Comparing methods with experiment: volume

C14H18F2N6O6 (P-1). Calculations give 8.72 Å³/atom with r2SCAN+rVV10. In the lab it is 9.21 Å³/atom (100 K, diffraction).

TlAlSiO4 (P21/c). Calculations give 15.06 Å³/atom with r²SCAN and 14.68 Å³/atom with r2SCAN+rVV10. Experiment gives 15.04 Å³/atom (diffraction).

orthorhombic Cs2MoO4. Calculations give 22.31 Å³/atom with r2SCAN+rVV10, 23.2 Å³/atom with r²SCAN and 24.08 Å³/atom with HSE06. Experiment gives 23.15 Å³/atom (diffraction).

C10H11NO2 (P-1). Calculations give 8.53 Å³/atom with r2SCAN+rVV10. Experiment gives 9.07 Å³/atom (120 K, diffraction).

Sc2(HPO3)3 (P63/m). Calculations give 13.18 Å³/atom with CHGNet 0.3.0+D3(BJ) (machine-learned potential), 13.78 Å³/atom with r²SCAN and 14.5 Å³/atom with PBE. Measurements give 13.52 Å³/atom (293 K, diffraction).

C9H6CoN6O2 (C2/m). Calculations give 10.43 Å³/atom with r2SCAN+rVV10. Experiment gives 10.87 Å³/atom (200 K, diffraction).

half-Heusler MgCuSb. Calculations give 19.94 Å³/atom with HSE06, 18.78 Å³/atom with LDA and 19.52 Å³/atom with PBEsol. Measurements give 19.55 Å³/atom (diffraction).

GdRuSi (P4/nmm). Calculations give 19.04 Å³/atom with PBEsol, 19.62 Å³/atom with r²SCAN and 19.78 Å³/atom with MACE-MPA-0 (machine-learned potential). Experiment gives 19.11 Å³/atom (diffraction).

C4H12B10O4 (P-1). Calculations give 9.15 Å³/atom with r2SCAN+rVV10. In the lab it is 9.67 Å³/atom (153 K, diffraction).

ZrNbP (Pnma). Calculations give 17.15 Å³/atom with PET-MAD-S 1.6 (machine-learned potential), 16.6 Å³/atom with PBEsol and 17.14 Å³/atom with PBE. In the lab it is 17.08 Å³/atom (diffraction).

C18H10Br2N2O4 (P21/c). Calculations give 10.45 Å³/atom with LDA, 10.51 Å³/atom with PET-OMat-S+D3(BJ) (machine-learned potential) and 11.13 Å³/atom with PET-MAD-S 1.6+D3(BJ) (machine-learned potential). Measurements give 11.87 Å³/atom (293 K, diffraction), 11.16 Å³/atom (300 K, diffraction) and 11.17 Å³/atom (298 K, diffraction).

C6H6AgClN4O4 (P-1). Calculations give 10.75 Å³/atom with r2SCAN+rVV10. In the lab it is 11.52 Å³/atom (298 K, diffraction).